DFT results

rocksalt MnO was studied in PW91 (remark: not the ground state), where its net magnetic moment equals 2.37 μB/atom. A (100)-oriented surface of VNbO4 (space group I-4m2, no. 119) (7.8 Å film) was studied in DFT (PBE), where its net magnetic moment equals 0.33 μB/atom. A (110) film of Fe3Ni2 (about 8 Å thick ({321} on the underlying cubic axes), with Ru for the outermost Fe) was studied in DFT (PBEsol), where its net magnetic moment equals 1.47 μB/atom. Within DFT (PBE), a (010)-oriented surface of CoFe (space group Cmmm, no. 65) (8.1 Å film) is found to have a net magnetic moment of 2.28 μB/atom. A (001)-oriented surface of Fe4Co (space group I4/mmm, no. 139) (7.0 Å film) was studied in DFT (PBEsol), where its net magnetic moment equals 2.55 μB/atom. PdCoNi (space group P3m1, no. 156) was studied in DFT (PBEsol), where its net magnetic moment equals 0.94 μB/atom. Within optB88-vdW, CoPtNi (space group Imm2, no. 44) is found to have a net magnetic moment of 0.91 μB/atom. Within DFT (PBEsol), NbV2SnO8 (space group Immm, no. 71) is found to have a net magnetic moment of 0.25 μB/atom. A (010)-oriented surface of CoNiB (space group Ima2, no. 46) (4.9 Å film) was studied in DFT (r2SCAN), where its net magnetic moment equals 0.46 μB/atom. FeCoNi (space group Imm2, no. 44) was studied in DFT (LDA) (remark: doubtful), where its net magnetic moment equals 1.52 μB/atom. When Fe0.3333Co0.3333Ni0.3333 (alloy, Fm-3m) is measured, the saturation moment per atom is 1.7 μB (5 K, SQUID magnetometry). Within DFT (PBE), a (110)-oriented surface of Heusler FeCo2Ge (space group Fm-3m, no. 225) (6.0 Å film) is found to have a net magnetic moment of 1.26 μB/atom. Within DFT (PBEsol), a (010)-oriented surface of IrCo2Al (space group Immm, no. 71) (6.1 Å film) is found to have a net magnetic moment of 0.81 μB/atom. Within DFT (PBE), a (10-10) film of CrGeTe2 (about 11 Å thick (on the ordered crystal's own axes), with S for the outermost Te) is found to have a net magnetic moment of 1.00 μB/atom. TiCrN2 (space group P4/mmm, no. 123) was studied in DFT (PBE), where its net magnetic moment equals 0.62 μB/atom. A (111)-oriented surface of fcc Co (18.0 Å film) was studied in DFT (LDA), where its net magnetic moment equals 1.62 μB/atom. Within DFT (PBEsol), FeCoPtNi (space group Pmm2, no. 25) is found to have a net magnetic moment of 1.36 μB/atom. Experimentally, FeCoPtNi (alloy, Fm-3m) has a saturation moment per atom of 1.452 μB (50 K, isothermal magnetization). Within DFT (r2SCAN), a (010)-oriented surface of Fe3Co2 (space group Fmmm, no. 69) (7.9 Å film) is found to have a net magnetic moment of 2.38 μB/atom. A sheet of 1T-CrTe2 (space group P-3m1) (2 layers) was studied in DFT (LDA), where its net magnetic moment equals 0.79 μB/atom. Within PW91, FeAl (space group Pm-3m) is found to have a net magnetic moment of 0.35 μB/atom. SrCaVTaO6 (space group Pmmm, no. 47) was studied in DFT (LDA), where its net magnetic moment equals 0.18 μB/atom. Within DFT (PBE), a (110)-oriented surface of CoPt2Ni (space group Pmmm, no. 47) (4.4 Å film) is found to have a net magnetic moment of 0.97 μB/atom. A (110)-oriented surface of FeCoNi2B2 (space group Fmm2, no. 42) (7.2 Å film) was studied in DFT (PBEsol), where its net magnetic moment equals 0.57 μB/atom. The (010) surface of Fe3CoPdNi (space group Amm2) (7.1 Å film) was studied in DFT (LDA), where its net magnetic moment equals 1.81 μB/atom. Within DFT (PBEsol), the (10-10) surface of NiPt (space group R-3m) (4.6 Å film) is found to have a net magnetic moment of 0.56 μB/atom. A (110)-oriented surface of Co2ZnSn (space group P4/mmm, no. 123) (4.3 Å film) was studied in DFT (PBE), where its net magnetic moment equals 0.64 μB/atom. Within DFT (PBEsol), FeGa (space group Pm-3m, no. 221) is found to have a net magnetic moment of 0.35 μB/atom. A (111)-oriented surface of L12 PtNi3 (8.4 Å film) was studied in DFT (r2SCAN), where its net magnetic moment equals 0.75 μB/atom. Within DFT (PBE), a (001)-oriented surface of bunsenite (NiO) (6.3 Å film) (remark: not the ground state; doubtful) is found to have a net magnetic moment of 0.78 μB/atom. Within DFT (r2SCAN), a (110)-oriented surface of FeCo2Pt (space group Pmmm, no. 47) (8.4 Å film) is found to have a net magnetic moment of 1.78 μB/atom. Within DFT (PBEsol), a (010)-oriented surface of Fe6Co5Ni (space group Cmmm, no. 65) (5.9 Å film) is found to have a net magnetic moment of 2.15 μB/atom. PrSbTe (space group P4/nmm) was studied in WC, where its net magnetic moment equals 0.63 μB/atom. Within AM05, a (110)-oriented surface of MoNiSi (space group F-43m, no. 216) (9.9 Å film) is found to have a net magnetic moment of 0.28 μB/atom.